First-principles data

Mo₂Co [Fm3̄m]
functional: PBE
remark: doubtful: it includes the strain energy of another functional's geometry
formation energy: 0.66 eV/atom

GeBi₂Te₄, ultrathin sheet
functional: PW91
ionization potential: 5.05 eV

Co₂TlF₆ [P1]
functional: PBE+U
volume per atom: 14.5 Å3/atom

HfPtS₄ [P2/m]
functional: PBEsol
remark: doubtful: the k-points may have missed a band edge, or a crossing of bands
average electron effective mass: 0.39 m_0

GdCuPbSe₃ [Pnma]
functional: PBE+U
magnetic moment: 1.17 μB per atom

indium monosulfide [C2/m]
functional: LDA
remark: without LO-TO splitting
top zone-centre optical mode: 299 cm-1
expt.: InS (Pnnm): highest zone-centre phonon = 317.6 cm⁻¹ (single crystal, 300 K, Raman scattering)

YF3 [P-3m1], at 12 GPa
functional: PBEsol
a-axis lattice constant: 3.749 Å
c-axis lattice parameter: 4.211 Å
density ρ: 4.726 g cm⁻³
mean distance to the closest neighbouring atom: 2.174 Å
mean bond length between the Y site and its 8 nearest neighbours: 2.208 Å
expt.: YF3 (orthorhombic YF3 type, Pnma) at ambient pressure: density = 5.069 g/cm³ (X-ray density, X-ray diffraction)

Hf₃ZrC₃P [Pmmm]
functional: r2SCAN
formation energy: -1.10 eV/atom

HfZr3Se8 [P-4m2]
functional: LDA
remark: doubtful: the gap is so narrow that the bands may be inverted
average electron effective mass: 0.45 m_0

NiFe [P4/nmm], initial structure: P4/nmm
functional: PBE
N(E) within ~0.2 eV of EF: 0.888 states/eV per atom
mean magnitude of the group velocity on the Fermi surface: 3.093 10⁵ m/s
near-EF spin polarization: -43.75 %
largest on-site spin moment: 2.528 μ_B
expt.: Fe0.5Ni0.5 (alloy, Fm-3m): ordered moment = 2.54 μB (single crystal, for Fe, 300 K, disordered, neutron scattering)

argutite (germanium dioxide)
functional: HSE06+D3(BJ)
theoretical lowest direct bandgap: 3.533 eV
expt.: band gap = 4.68 eV (rutile)

carbon dioxide [Fd3̄m]
functional: SevenNet-l3i5 (machine-learned potential)
volume per atom: 11.1 Å3/atom
expt.: CO2 (Pa-3): volume = 14.82 Å³/atom (150 K, diffraction)